Eu2TiO5 (Pnma): calculated and measured properties

Volume. Experiment gives 14.05 Å³/atom (diffraction). Calculations give 14.08 Å³/atom with r2SCAN.